Simulation summary

revTPSS predicts that LaPdBi (space group F-43m) has a cell volume per atom of 27.0 Å³ per atom.
In experiments on Au2Ho (I4/mmm), a = 3.676, c = 8.934 Å (CaC2 type). RPBE gives tetragonal Au₂Ho (space group I4/mmm) an a-axis lattice constant of 3.773 Å and a c of 9.116 Å.
Measurements on FeF2 (P42/mnm) find a volume of 12.16 Å³/atom (diffraction). AM05 gives rutile-type FeF₂ a cell volume per atom of 11.6 Å³ per atom.
In experiments on CeN (Fm-3m), a = 5.02 Å (NaCl type). r²SCANh gives rock salt CeN an a-axis lattice constant of 5.151 Å.
Measurements on V4O7 (P-1) find a Debye temperature of 729 K. DFT-PBEsol gives triclinic V₄O₇ (space group P-1) a longitudinal sound velocity of 8.37 km/s, a shear-wave speed of 4.31 km/s and a θ_Debye of 668 K.
In experiments on Pt3Co (Pm-3m), a = 3.831 Å (Cu3Au (L1_2) type, ordered at 700 C). PBE+D3 gives L12 Pt₃Co an a-axis lattice constant of 3.843 Å.
revPBE predicts that monoclinic CrLiGe₂O₆ (space group P2₁/c) has a B0 of 89 GPa.
r²SCAN+D4 predicts that tetragonal Fe₂As (space group P4/nmm) has a G (polycrystalline average) of 32.6 GPa, an isotropic Young's modulus of 89.1 GPa, a Poisson's ratio of a randomly oriented polycrystal of 0.365, an elastic constant C11 of 148 GPa, an elastic constant C12 of 76.7 GPa and an elastic constant C13 of 87.2 GPa.
As measured, MgSiO3 (R-3) has a shear modulus of 132 GPa (single crystal, Brillouin spectroscopy at room conditions), a Poisson's ratio of 0.24 (akimotoite), a C11 of 472 GPa (ilmenite structure, 298 K), a C12 of 168 GPa (ilmenite structure, 298 K) and a C13 of 70 GPa (ilmenite structure, 298 K). As measured, MgSiO3 (phase not stated) has a Young's modulus of 90 GPa (ceramic). DFT-r2SCAN predicts that akimotoite (MgSiO3) (space group R-3) has a G (polycrystalline average) of 134 GPa, an isotropic Young's modulus of 333 GPa, a Poisson's ratio of a randomly oriented polycrystal of 0.239, an elastic constant C11 of 465 GPa, an elastic constant C12 of 152 GPa and an elastic constant C13 of 80.8 GPa.
In the lab, PbMg2 (Fm-3m) shows a volume of 26.38 Å³/atom (293 K, diffraction). DFT-r2SCAN predicts that cubic PbMg₂ (space group Fm-3m) has a cell volume per atom of 26.6 Å³ per atom.
HSE06, corrected for spin-orbit coupling predicts that CsTmZnTe3 (space group Cmcm) has an E_f of -1.26 eV atom⁻¹.
In experiments on Ca2N (R-3m), the bulk modulus is 45 GPa (synchrotron powder XRD in a diamond-anvil cell at room temperature). optB86b-vdW, Reuss's bound, as under hydrostatic pressure gives rhombohedral Ca₂N (space group R-3m) a B0 of 35 GPa.
DFT-r2SCAN predicts that trigonal Cu₂BaGeS₄ (space group P3₁21) has an E_f of -0.97 eV atom⁻¹.
In experiments on WC (P-6m2), a = 2.906, c = 2.837 Å (simple hexagonal, 298 K). AM05 gives delta-WC an a-axis lattice constant of 2.893 Å and a c of 2.823 Å.
As measured, InLaO3 (Pnma) has a volume of 13.97 Å³/atom (295 K, diffraction). vdW-DF2 gives orthorhombic InLaO₃ a cell volume per atom of 15.3 Å³ per atom.
HSE06 with spin-orbit coupling gives argyrodite-type Ag₇AsS₆ (geometry optimized with r2SCAN) a calculated E_gap of 1.45 eV.